Computed values

compound & space group & case & functional & result & experimental value \\
\hline
Cs3SbS3 & R3m & - & r2SCAN meta-GGA & volume 38.1 Å3/atom & - \\
AgTlSnCl5F & P1 & - & GGA-PBEsol & incompressibility 12 GPa & - \\
SrRuO3 & I4/mcm & +1% uniaxial strain along [001] & AM05 & electronic DOS in a window of about ±0.2 eV centered on the Fermi energy 0.554 states/eV per atom; spin polarization near the Fermi level -12.59 %; maximum atom-resolved spin moment 1.105 Bohr magnetons & unstrained SrRuO3 (Pnma): ordered moment 1.4 μB (for Ru, neutron powder diffraction) \\
BaCaAuAg & Amm2 & - & GGA-PBEsol & electronic DOS in a window of about ±0.2 eV centered on the Fermi energy 0.630 states/eV per atom; mean carrier speed at the Fermi energy 4.630 10⁵ m/s; shear modulus (VRH average) 15.47 GPa; polycrystalline Young's modulus (Hill) 40.55 GPa; direction-averaged Drude plasma frequency 3.894 eV; ⟨ρλ⟩ (orientational average) 17.74 10⁻¹⁶ Ω m² & - \\
wurtzite InAs & - & -1.5% biaxial strain in the (0001) plane & DFT-LDA & calculated E$_g$ 0.00 eV & InAs (wurtzite, P63mc): band gap 0.48 eV (nanostructure, 10 K, polarized photocurrent spectroscopy) \\
MgIrNi$_2$C & P4/mmm, No. 123 & - & r2SCAN meta-GGA & crystal density 9.759 g/cm³; average nearest-neighbor distance ⟨d$_{NN}$⟩ 2.098 Å; lattice parameter a 3.857 Å; c-axis length 3.956 Å; mean distance d$_{avg}$ of the 2 nearest atoms from the Ir site 1.978 Å & - \\
NbTe2Br2 & P-1 & - & r2SCAN+D3(BJ) & reciprocal of the direction-averaged inverse hole effective mass 1.479 m0 & - \\
Sc2Si3 & Fdd2 & - & r2SCAN meta-GGA & electronic DOS in a window of about ±0.2 eV centered on the Fermi energy 0.353 states/eV per atom & - \\
LaCu2Ga3 & P6/mmm & -0.8% biaxial strain in the (10-10) plane & HISS & volume 17.3 Å3/atom & - \\
Cd$_5$ZnSeS$_3$Te$_2$ & Cm, No. 8 & - & rev-vdW-DF2 & ΔH$_f$ -0.58 eV per atom & - \\
TiW3CN3 & Amm2 & - & GGA-PBEsol & elastic-constant Debye temperature T$_D$ 656.6 K & - \\
CdHgZn4S2Te4 & C222 & - & r2SCAN+D3(BJ) & calculated E$_g$ 0.91 eV & - \\
Nb$_5$VIn$_2$ & I4/mmm, No. 139 & - & HSE06 hybrid DFT & volume 18.2 Å3/atom & - \\
L10 VRh & - & - & r2SCAN meta-GGA & crystal density 9.533 g/cm³; average nearest-neighbor distance ⟨d$_{NN}$⟩ 2.642 Å; lattice parameter a 2.720 Å; c-axis length 3.623 Å; mean distance d$_{avg}$ of the 12 nearest atoms from the Rh site 2.668 Å & a = 2.749, c = 3.595 Å (diffraction) \\
Au$_3$Al & P4/mmm, No. 123 & - & r2SCAN meta-GGA & min. optical phonon freq. at Γ (imag. as negative) 31.78 cm^-1 & - \\
RbCaAs & P4/nmm, No. 129 & - & DD-RSH-CAM & calculated E$_g$ 2.27 eV & - \\